{"formula": "B1 erbium arsenide", "xc": "DFT-PBE", "volume [Å³/atom]": 24.8, "measured": "volume 23.54 Å³/atom (diffraction)"}
{"formula": "thortveitite-type yttrium disilicate", "case": "(100) biaxial strain, ε = -1.6%", "xc": "MACE-MPA-0+D3(BJ) (machine-learned potential)", "volume [Å³/atom]": 13.0, "measured": "unstrained Y2Si2O7 (C2/m): volume 12.91 Å³/atom (100 K, diffraction)"}
{"formula": "ordered Si0.3Ge0.7", "sg": "Cm", "xc": "PET-MAD-S 1.6 (machine-learned potential)", "volume [Å³/atom]": 22.0}
{"formula": "Al2InAs3", "sg": "P3m1", "xc": "DFT (r2SCAN)", "volume [Å³/atom]": 24.6}
{"formula": "ordered AlAs0.4Sb0.6", "sg": "I-4m2", "case": "(001) biaxial strain, ε = +1%", "xc": "PBE+D3(BJ)", "volume [Å³/atom]": 26.8}
{"formula": "lithium phosphide (Li3P)", "sg": "P6/mmm", "xc": "DFT-PBE", "volume [Å³/atom]": 19.7, "measured": "Li3P (P63/mmc): volume 14.63 Å³/atom (167 K, diffraction)"}
{"formula": "AlScLa2O6", "sg": "R-3", "case": "+1% uniaxial deformation along [1-100]", "xc": "DFT-PBEsol", "volume [Å³/atom]": 12.0}
{"formula": "ordered VSe0.5S0.5", "sg": "P-6m2", "xc": "DFT-PBEsol", "volume [Å³/atom]": 13.9}
{"formula": "ordered TaTe1.5Se0.5", "sg": "P3m1", "xc": "PBE+D3(BJ)", "volume [Å³/atom]": 24.2}
{"formula": "FeCo2Pd", "sg": "C2/m", "xc": "DFT-PBEsol", "volume [Å³/atom]": 12.0}
{"formula": "InPt4La", "sg": "F-43m", "xc": "MACE-MPA-0 (machine-learned potential)", "volume [Å³/atom]": 19.4}
{"formula": "CFTS (Cu2FeSnS4)", "sg": "Fmm2", "xc": "DFT-PBEsol", "volume [Å³/atom]": 19.0, "measured": "Cu2FeSnS4 (P-42m): volume 19.84 Å³/atom (diffraction)"}
{"formula": "GaYAs2", "sg": "P3m1", "case": "at p = 4 GPa", "xc": "vdW-DF-C09", "volume [Å³/atom]": 26.3}
{"formula": "NbAlN2", "sg": "P3m1", "xc": "PET-OMat-S (machine-learned potential)", "volume [Å³/atom]": 12.0}
{"formula": "ZrCu", "sg": "Pm-3m", "xc": "EAM (force field)", "volume [Å³/atom]": 16.7}
{"formula": "VMoGe4", "sg": "Pmc21", "xc": "DFT (LDA)", "volume [Å³/atom]": 15.0}